First-principles data

According to rev-vdW-DF2, GaB3N3P (Pmm2) has a mean atomic volume of 11.8 Å³ per atom.

At the DFT-PBE level, AgSbTi2O6 (R3, rhombohedral) (under biaxial strain of -1.5% in the (0001) plane) shows a strain along the (0001) plane normal of 1.382 %.

At the DFT-PBEsol level, PtAu (P-6m2) (+0.5% uniaxial strain along [0001]) shows a mean atomic volume of 16.0 Å³ per atom.

At the DFT (LDA) level, PtNi6CuAl8 (Pmmm) shows a mean density of states in a window of roughly ±0.4 eV centred on E_F of 0.342 states/eV per atom.

According to PBE+U, VFeP2O8 (P21/m, monoclinic) has a mean atomic volume of 12.1 Å³ per atom.

According to DFT-PBE, wurtzite boron nitride has a mean atomic volume of 6.0 Å³ per atom. When BN (F-43m) is measured, the volume is 5.91 Å³/atom (diffraction).

At the DFT-PBE level, YInN2 (P4/mmm) (-2% uniaxial strain along [110]) shows a mean atomic volume of 13.8 Å³ per atom.

According to DFT (LDA), In6GaAlN8 (Pm, monoclinic) (remark: doubtful: it includes the strain energy of another functional's geometry) has a formation energy per atom of -0.39 eV per atom.

According to PET-OMAD-S (machine-learned potential), CdZnS2 (P3m1) (+3% uniaxial strain along [11-20]) has a strain energy of 3.673 meV atom⁻¹ and an axial stress under uniaxial loading (tensile positive) of 1.783 GPa.

According to DFT-r2SCAN, inverse perovskite Ba3PbO (Pm-3m) has a formation energy per atom of -1.58 eV per atom.

According to DFT-PBE, Hf2Zr3MoN6 (Cm, monoclinic) (under biaxial strain of -0.75% in the (100) plane) has a mean atomic volume of 11.5 Å³ per atom.

At the PBE+D3(BJ) level, ZrSnS4 (P2/m, monoclinic) (-1% [001] uniaxial strain) shows a mean atomic volume of 22.2 Å³ per atom.

According to PET-OMat-S (machine-learned potential), Ca2FeCoO6 (Fm-3m, cubic) has a mean atomic volume of 11.0 Å³ per atom.

At the DFT-PBEsol level, AuInS3 (C2/c) shows a directional harmonic mean hole mass ⟨1/m_h*⟩⁻¹ of 0.949 m_e.

According to DFT-PBEsol, Li4Au2PbSn (R3m, rhombohedral) has a formation energy per atom of -0.49 eV per atom.

According to DFT (LDA), AlB2-type holmium diboride has a calculated E_g of 0.00 eV.

According to PBE+U, BaCoNiF6 (Cc) has a formation energy per atom of -2.99 eV per atom.

According to DFT-PBEsol, In2GaAlSe6 (P-6m2, hexagonal) has a G_Hill of 19.19 GPa, a VRH Young's modulus of 52.32 GPa, a C11 of 85.72 GPa, a C12 of 68.82 GPa, a C13 of 36.37 GPa and a C33 of 119.5 GPa.

At the MACE-MPA-0 (machine-learned potential) level, AlBiFe2O6 (R3) shows a mean atomic volume of 11.5 Å³ per atom.

At the DFT (LDA) level, zirconium disulfide (P42/nmc, tetragonal) shows a mean atomic volume of 19.6 Å³ per atom.

At the MACE-MPA-0+D3(BJ) (machine-learned potential) level, BiIn2GaO6 (R3, rhombohedral) shows a bulk modulus B_0 of 139 GPa.

At the revTPSS level, Sn5Ge4Si (Cm) (+1% uniaxial strain along [010]) shows a mean atomic volume of 28.5 Å³ per atom.

According to r²SCAN+rVV10, cubic lanthanum aluminate (under biaxial strain of +2.4% in the (001) plane) has a mean atomic volume of 11.1 Å³ per atom. Experiment gives unstrained LaAlO3 (Pm-3m) a volume of 11.08 Å³/atom (diffraction).

At the DFT-PBEsol level, ZnO (P42/mnm) (+3% biaxial strain in the (001) plane) (remark: doubtful) shows a static dielectric constant ε_0 of 10.6. In the lab, unstrained ZnO (P63mc) shows a static permittivity of 8.8 (longitudinal-mode transducer).